| Crystal | Symmetry | Case | Theory | Remark | Result | experiment |
|---|---|---|---|---|---|---|
| Sc3Y2Al2N7 | R-3m, no. 166 | - | HSE06 | - | volume 11.3 Å³/atom | - |
| GaAl3BP5 | R3m, no. 160 | - | r2SCAN | without LO-TO splitting | highest zone-center phonon 725 cm-1 | - |
| GaAl7N4Sb4 | R3m | - | PBEsol | - | density of states within about 0.4 eV of the Fermi level 0.304 states/eV per atom | - |
| Pd3Ag | Pm-3m, no. 221 | (001) in-plane biaxial strain of -1.5% | r2SCAN | without LO-TO splitting | highest zone-center phonon 216 cm-1 | - |
| MgInGaHfO6 | R3, no. 146 | - | PBEsol | - | transverse speed of sound in a polycrystal 3.194 km/s; elastic Debye temperature 474.8 K | - |
| Cu2SiTe3 | Imm2 | - | r2SCAN | - | formation energy -0.11 eV/atom | - |
| K2NaLiZn2Se4 | C222, no. 21 | - | PET-OMAD-S (machine-learned potential) | - | volume 23.8 Å³/atom | - |
| BaCaTe2 | P6_3/mmc, no. 194 | - | HSE06 | - | calculated band gap 2.09 eV | - |
| Ti2SnAsTe2 | P-4m2 | - | LDA | - | density of states within about 0.4 eV of the Fermi level 0.626 states/eV per atom | - |
| Mg3HfTi2N6 | C2/m, no. 12 | - | PBEsol | doubtful | electron effective mass 0.39 m_e | - |
| InGaAlSb3 | Pmm2, no. 25 | - | PBEsol | without LO-TO splitting | highest zone-center phonon 316 cm-1 | - |
| RhClI2 | C2/m, no. 12 | - | rVV10 | - | volume 30.2 Å³/atom | - |
| HgCd3O4 | Pmmm, no. 47 | - | r2SCAN+D3(BJ)+SOC | - | volume 13.2 Å³/atom | - |
| Hf3S3Se2Te | P3m1, no. 156 | - | LDA | - | calculated band gap 0.00 eV | - |
| MgSn5 | Cmmm | - | PBEsol | - | bulk modulus 53 GPa | - |
| RbSr2O6At | R-3, no. 148 | - | HISS+SOC | - | calculated band gap 4.14 eV | - |
| C15 NbCr2 | Fd-3m, no. 227 | - | AM05 | - | density of states within about 0.2 eV of the Fermi level 1.163 states/eV per atom | - |
| Hf2Mo | Cmcm, no. 63 | - | r2SCAN | without LO-TO splitting | highest zone-center phonon 192 cm-1 | - |
| Ba3SrNb2O9 | P-3m1, no. 164 | (10-10) in-plane biaxial strain of -4.5% | HSE06+BSE | - | binding energy of the lowest direct exciton 0.575 eV; refractive index at 589 nm with excitons 2.232 | - |
| RbYS2 | P-3m1, no. 164 | - | PET-OMAD-S (machine-learned potential) | - | volume 26.7 Å³/atom | RbYS2 (R-3m): volume = 26.95 Å³/atom (302 K, diffraction) |
| YCoZnAl2 | I4mm, no. 107 | - | MACE-MPA-0 (machine-learned potential) | doubtful: it relaxed to a cell whose proportions differ from the given one's by over 8% | elastic constant C44 51.16 GPa; Poisson's ratio (Hill average) 0.330; longitudinal speed of sound in a polycrystal 5.083 km/s; transverse speed of sound in a polycrystal 2.562 km/s; elastic Debye temperature 329.6 K | - |
| Cs4AuBr2Cl | P2/m, no. 10 | - | PBEsol | doubtful | hole mass (harmonic mean over directions) 1.445 m_e | - |
| FeRh4Ge3 | P4/mmm | on the lattice of FeCo4Ge3 | rev-vdW-DF2 | - | magnetic moment 0.41 μB/atom | - |
| Gd3YO4F4 | Cm | - | SevenNet-0 (machine-learned potential) | - | bulk modulus 116 GPa | - |
| CaTl2GeSe4 | I-42m | - | PBE0-1/3 | - | elastic constant C11 40.43 GPa; elastic constant C12 10.44 GPa; elastic constant C13 15.75 GPa; elastic constant C33 66.71 GPa; elastic constant C44 -2.86 GPa | - |
| GeSi3 | I-42d, no. 122 | +3% strain along the [100] axis, no transverse cell relaxation | LC-ωPBE | - | calculated band gap 5.06 eV | - |
| Zn3Ge5 | R-3m, no. 166 | - | PBEsol | - | formation energy 0.21 eV/atom | - |
| RhCu2Al | P4/mmm, no. 123 | - | HSE06 | doubtful: it includes the strain energy of another functional's geometry | formation energy -0.54 eV/atom | - |
| Ti3Mo2Si2C7 | R3m, no. 160 | -2.25% (0001) biaxial strain, out-of-plane dimension fixed | HSE12 | - | energy relative to the unstrained cell 19.69 meV/atom; mean in-plane stress, positive in tension -12.34 GPa | - |
| CuGaSeTe | I2_12_12_1, no. 24 | (100) in-plane biaxial strain of +1.6% | HSE06 | - | volume 25.1 Å³/atom | - |
| HfTi2AlB | P4/mmm, no. 123 | - | BEEF-vdW | - | lowest optical phonon at the zone centre (negative if imaginary) 157.5 cm⁻¹ | - |
| Ta2NiPdAl2 | C2/m, no. 12 | - | r2SCAN | - | mean distance from the Ni site to its 6 nearest neighbours 2.480 Å | - |